{"compound": "Ra2PdAg", "space_group": "Amm2", "method": "r2SCAN", "formation energy [eV/atom]": -0.34}
{"compound": "TbNiSi2", "space_group": "Cmcm", "method": "r2SCAN", "formation energy [eV/atom]": -0.89}
{"compound": "CaRh", "space_group": "Pm-3m", "method": "r2SCAN+rVV10", "formation energy [eV/atom]": -0.24}
{"compound": "Ag11Bi", "space_group": "C2/m", "method": "PBEsol", "formation energy [eV/atom]": 0.03}
{"compound": "CaLaNi4", "space_group": "P6_3mc", "method": "r2SCAN", "formation energy [eV/atom]": -0.17}
{"compound": "TiPd2Al7", "space_group": "I4/mmm", "method": "r2SCAN", "formation energy [eV/atom]": -0.56}
{"compound": "rhombohedral Al4C3", "space_group": "R-3m", "method": "r2SCAN", "formation energy [eV/atom]": -0.22, "expt.": "formation enthalpy -223.4 kJ/mol (powder, 298.15 K, oxygen bomb combustion calorimetry)"}
{"compound": "layered LiRhO2", "space_group": "R-3m", "method": "r2SCAN+rVV10", "formation energy [eV/atom]": -1.46}
{"compound": "La2Sb", "space_group": "Pnnm", "method": "PBE", "formation energy [eV/atom]": -0.61, "expt.": "La2Sb (I4/mmm): formation enthalpy -293.8 kJ/mol, or -1.015 eV/atom (300 K, direct-reaction isoperibol calorimetry)"}
{"compound": "BaSn3O4", "space_group": "P-62c", "method": "r2SCAN", "formation energy [eV/atom]": -1.86}
{"compound": "NaBS2", "space_group": "R-3c", "method": "r2SCAN", "formation energy [eV/atom]": -0.91}
{"compound": "NiIn2", "space_group": "I4/mmm", "method": "r2SCAN", "formation energy [eV/atom]": -0.19}
{"compound": "ScZrTe4", "space_group": "P2/m", "method": "PBE", "formation energy [eV/atom]": -0.92}
{"compound": "ErNbRu2", "space_group": "Fm-3m", "method": "PBEsol", "formation energy [eV/atom]": -0.33}
{"compound": "BiSbBr4Cl2", "space_group": "C2", "method": "optB86b-vdW", "formation energy [eV/atom]": -0.80}
{"compound": "C14 LuMg2", "method": "r2SCAN", "formation energy [eV/atom]": -0.05}
{"compound": "ThCoP", "space_group": "I4_1md", "method": "r2SCAN", "formation energy [eV/atom]": -1.11}
{"compound": "ThIr2B2C", "space_group": "I4/mmm", "method": "r2SCAN", "formation energy [eV/atom]": -0.74}
{"compound": "LiZr2Te3", "space_group": "P6_3/mmc", "method": "r2SCAN+rVV10", "formation energy [eV/atom]": -1.06}
{"compound": "CsCu4TeSe2", "space_group": "P4/mmm", "method": "r2SCAN", "formation energy [eV/atom]": -0.44}
{"compound": "cubic CsSrBr3", "space_group": "Pm-3m", "method": "r2SCAN+rVV10", "formation energy [eV/atom]": -2.26}
{"compound": "YAgS2", "space_group": "Pm", "method": "r2SCAN", "formation energy [eV/atom]": -1.52}
{"compound": "Rb2K2In2O3", "space_group": "P-1", "method": "optB86b-vdW", "formation energy [eV/atom]": -1.23}
{"compound": "SrIr2", "space_group": "Fd-3m", "method": "r2SCAN", "formation energy [eV/atom]": -0.33}
{"compound": "LiCa", "space_group": "Pm-3m", "method": "r2SCAN+rVV10", "formation energy [eV/atom]": 0.01}
{"compound": "Li2PdSb", "space_group": "Fm-3m", "method": "r2SCAN", "formation energy [eV/atom]": -0.53}
{"compound": "PrYMg4", "space_group": "P4/nmm", "method": "r2SCAN", "formation energy [eV/atom]": -0.13}
{"compound": "La2MgGa2", "space_group": "P4/mbm", "method": "PBEsol", "formation energy [eV/atom]": -0.48}
{"compound": "LaGaGe", "space_group": "I4_1md", "method": "r2SCAN", "formation energy [eV/atom]": -0.85}
{"compound": "Hf7N8", "space_group": "R-3m", "method": "r2SCAN", "formation energy [eV/atom]": -1.82}
{"compound": "elpasolite-type Cs2AgInF6", "method": "r2SCAN", "formation energy [eV/atom]": -2.64}
{"compound": "kermesite (Sb2OS2)", "method": "r2SCAN+rVV10", "formation energy [eV/atom]": -0.70}